Simulation summary

Compound; Space group; System; Functional; Remark; Result; measured
PbAl2TiO6; P4/mmm, No. 123; -; mBJ; doubtful; me* 1.16 m_e; -
Co3Ge2Se2; R-3m, No. 166; -; PET-OMat-S (machine-learned potential); -; stiffness matrix element C44 59.87 GPa; -
KLuZr2O6; Pmm2, No. 25; -; MACE-MPA-0 (machine-learned potential); -; atomic volume 15.1 A^3/atom; -
GaAlBN3; P3m1, No. 156; -; MACE-MPA-0 (machine-learned potential); -; atomic volume 9.4 A^3/atom; -
LiPO2; R-3m, No. 166; -; MACE-MPA-0 (machine-learned potential); -; lowest zone-center optical phonon frequency (negative if imaginary) -388.5 1/cm; -
ordered MgS0.5Se0.5; P4/mmm, No. 123; +0.75% uniaxial strain parallel to [110]; DFT-r2SCAN; -; me* 0.32 m_e; -
A-type Y2O3; -; -; GW (G0W0 from PBE); -; calculated direct band gap 6.031 eV; Y2O3 (Ia-3): band gap 5.6 eV (approximate value)
CsCl-type ScRu; -; (111)-plane biaxial strain: +3%; DFT-r2SCAN; -; atomic volume 16.8 A^3/atom; unstrained ScRu (Pm-3m): volume 16.43 Å³/atom (diffraction)
ZrN; Fm-3m, No. 225; same cell size and shape as TiN; DFT-r2SCAN; -; compression modulus 649 GPa; unstrained ZrN (cubic rocksalt, Fm-3m): bulk modulus 249 GPa
NaPb3; P4/mmm; -; MACE-MPA-0 (machine-learned potential); doubtful; E_form -0.12 eV/atom; -
ordered Ge0.125Si0.875; P-43m, No. 215; -1% uniaxial strain parallel to [111]; MACE-MPA-0 (machine-learned potential); -; atomic volume 20.6 A^3/atom; -
SrAl6HfO12; C2; -; DFT-PBE; -; me* 0.62 m_e; -